First-principles data

Crystal  Symmetry  Case  Method  Remark  Highest zone-center phonon [cm-1]  experiment
pseudocubic Si3P4  P-43m  -  MACE-MPA-0 (machine-learned potential)  without LO-TO splitting  439  Si3P4 (P-43m): highest zone-centre phonon = 494 cm⁻¹ (nanostructure, infrared absorption)
monoclinic wolframite scandium orthoniobate  -  -  DFT (PBEsol)  without LO-TO splitting  807  -
SrIr₂Si₂  I4/mmm  -  DFT (PBEsol)  without LO-TO splitting  401  -
HgNi  Pm-3m  -0.75% biaxial strain parallel to (001)  DFT (PBEsol)  without LO-TO splitting  189  -
In₂Al₂SbAs₃  P-4m2  ε_[001] = +0.75%, uniaxial  hybrid DFT (HSE06)  without LO-TO splitting  358  -
La₃P₂Te  Immm  -  MACE-MPA-0 (machine-learned potential)  without LO-TO splitting  234  -
rock-salt ScS  Fm-3m  -  DFT (PBEsol)  without LO-TO splitting  326  -
Ga4Te3Se  Pm  -  DFT-LDA  without LO-TO splitting  292  -
TiSnPtSe₆  P3m1  +2.4% biaxial strain parallel to (0001)  r2SCAN+D3(BJ)  without LO-TO splitting  262  -
wolframite-type scandium orthotantalate  P2/c  +1.5% biaxial strain parallel to (010), zero out-of-plane strain  DFT (PBEsol)  without LO-TO splitting  790  -
VNb₂C₂  Immm  -  DFT (PBEsol)  without LO-TO splitting  697  -
ZrV3B4  Pmm2  -  DFT (PBEsol)  without LO-TO splitting  863  -
BeCd2Te3  P3m1  -  DFT (PBEsol)  without LO-TO splitting  461  -
Al5P3Sb2  I-4m2  -  DFT (PBEsol)  without LO-TO splitting  419  -
CaAuZn3  I4mm  -  DFT (PBEsol)  without LO-TO splitting  203  -
Sr₂NbO₄  I4/mmm  at 5 GPa  DFT (PBEsol)  without LO-TO splitting  684  -
LiMn₃S₄F₂  P-3m1  ε_[11-20] = -1%, uniaxial  r2SCAN+rVV10  without LO-TO splitting  385  -
Fr₂GeCl₄  I4/mmm  -  BLYP+SOC  without LO-TO splitting  164  -
Fe₂BiNbO₆  R3  -  rVV10  without LO-TO splitting  622  -
Pb₄MgS₅  R-3m  -  MACE-MPA-0 (machine-learned potential)  without LO-TO splitting  277  -
ZnB₂O₄ (zinc metaborate)  Cccm  -  B3LYP  without LO-TO splitting  1245  -
GdYIr₃Ga  R3m  at 12 GPa  DFT (r2SCAN)  without LO-TO splitting  307  -
NbIr4  I4/m  -  HISS  without LO-TO splitting  201  -
Sn₆Se₅Te  C2/m  -  PET-OMAD-S (machine-learned potential)  without LO-TO splitting  133  -
VMnCd  I4mm  -  DFT (r2SCAN)  without LO-TO splitting  304  -
Pt₃TeSSe₄  P3m1  +2% biaxial strain parallel to (0001)  r2SCAN+D3(BJ)  without LO-TO splitting  288  -
SnGe₄Si  Imm2  at 4.5 GPa  GFN1-xTB (tight binding)  without LO-TO splitting  373  -
MgY₂SiN₄  I-42m  -  DFT (PBEsol)  without LO-TO splitting  735  -
CsRbThSnS₄  P2/m  -  DFT (PBEsol)  without LO-TO splitting  289  -
Sr₄OSe₃  R-3m  -  SevenNet-l3i5 (machine-learned potential)  without LO-TO splitting  304  -
ZrNiCuAl  F-43m  -  SOGGA11  without LO-TO splitting  244  -
Ga2NP  R3m  +1.5% biaxial strain in the (0001) plane  DFT (r2SCAN)  without LO-TO splitting  637  -